Computed values

Q: What does r²SCAN+D3(BJ) give for HfSiO4 (space group I41/amd) (remark: without LO-TO splitting)?
A: The maximum zone-center phonon frequency (no LO-TO splitting) is 1035 cm⁻¹.
Measurements on it find a highest zone-centre phonon of 1018 cm⁻¹ (Raman spectroscopy).